Simulation summary

compound; symmetry; system; observed; functional; remark; result
Y3Au3Sb4; I-43d; neutral Sb vacancy, 40-atom cell; -; HSEsol; doubtful; "calculated largest eigenvalue gap in the neighborhood of the Fermi level 0.278 eV; calculated energy separation between the highest filled and lowest empty states 0.278 eV"
rhombohedral N2SiZn; R3m; substitutional gallium impurity at the silicon site (GaSi), site fraction 1/7; -; HSE06; -; "calculated largest eigenvalue gap in the neighborhood of the Fermi level 2.023 eV; calculated energy separation between the highest filled and lowest empty states 0.000 eV"
Ge4S2SeTe; -; neutral germanium vacancy (VGe) (next to 2 S and 1 Te) in a sheet, periodic cell with 32 atoms; -; PBEsol; -; "calculated largest eigenvalue gap in the neighborhood of the Fermi level 0.858 eV; calculated energy separation between the highest filled and lowest empty states 0.000 eV"
cubic Ag4Br3Cl; Pm-3m; neutral hydrogen interstitial defect (H_i), periodic cell with 32 atoms; -; GFN1-xTB (tight binding); -; "calculated largest eigenvalue gap in the neighborhood of the Fermi level 1.682 eV; calculated energy separation between the highest filled and lowest empty states 0.000 eV"
Ta2O5; Cmmm; W substituting for Ta, 12.5% W; undoped Ta2O5 (phase not stated): band gap 4.0 eV (approximate); PBE; -; "calculated largest eigenvalue gap in the neighborhood of the Fermi level 1.792 eV; calculated energy separation between the highest filled and lowest empty states 0.000 eV"
KTaO3; Pm-3m; neutral K vacancy, 35-atom cell; undoped KTaO3 (Pm-3m): band gap 3.6 eV (powder, diffuse reflectance absorption spectroscopy); r2SCAN; -; "calculated largest eigenvalue gap in the neighborhood of the Fermi level 2.564 eV; calculated energy separation between the highest filled and lowest empty states 0.000 eV"
In2GaN3; P3m1; -; -; HSE06; -; "calculated largest eigenvalue gap in the neighborhood of the Fermi level 0.949 eV; calculated energy separation between the highest filled and lowest empty states 0.949 eV"
SnSi5N8; R-3m; neutral N vacancy (next to 4 Si), 28-atom cell; -; r2SCAN; -; "calculated largest eigenvalue gap in the neighborhood of the Fermi level 0.323 eV; calculated energy separation between the highest filled and lowest empty states 0.283 eV"
ThOS; P4/nmm; neutral O vacancy, 24-atom cell; undoped ThOS (P4/nmm): band gap 2.22 eV (single crystal, single-crystal optical absorption); HSE06; -; "calculated largest eigenvalue gap in the neighborhood of the Fermi level 1.410 eV; calculated energy separation between the highest filled and lowest empty states 0.966 eV"
Ge5Si9; R3m; Sn substituting for Ge (site 4 of 5), 1 in 15; -; HSE06@PBE; doubtful; calculated largest eigenvalue gap in the neighborhood of the Fermi level 0.771 eV
chalcopyrite AgAlS2; -; substitutional cadmium impurity at the aluminum site (CdAl), site fraction 1/8; undoped AgAlS2 (chalcopyrite, I-42d): band gap 3.13 eV; MS2; -; "calculated largest eigenvalue gap in the neighborhood of the Fermi level 2.141 eV; calculated energy separation between the highest filled and lowest empty states 0.000 eV"
hexagonal BaBe3O4; P-62c; -; -; r2SCAN; -; "calculated largest eigenvalue gap in the neighborhood of the Fermi level 4.796 eV; calculated energy separation between the highest filled and lowest empty states 4.796 eV"
zinc-blende GaN; -; neutral lithium interstitial defect (Li_i), periodic cell with 32 atoms; undoped GaN (zincblende, F-43m): band gap 3.23 eV (direct, modulated photoreflectance); PBE+D3(BJ); -; "calculated largest eigenvalue gap in the neighborhood of the Fermi level 1.752 eV; calculated energy separation between the highest filled and lowest empty states 0.000 eV"
hexagonal La2O3; P6/mmm; neutral lanthanum vacancy (VLa), periodic cell with 30 atoms; undoped La2O3 (P-3m1): band gap 5.7 eV; PBE; doubtful: the moment doesn't fit the electron count, so bands are partly filled on this k-mesh; "calculated largest eigenvalue gap in the neighborhood of the Fermi level 2.489 eV; calculated energy separation between the highest filled and lowest empty states 0.000 eV"
GaB4P5; Cm; -; -; GFN1-xTB (tight binding); -; "calculated largest eigenvalue gap in the neighborhood of the Fermi level 1.171 eV; calculated energy separation between the highest filled and lowest empty states 1.171 eV"
tetragonal Ga2InN3; I-4m2; neutral gallium vacancy (VGa), periodic cell with 30 atoms; -; HSE06@PBE; doubtful; calculated largest eigenvalue gap in the neighborhood of the Fermi level 0.542 eV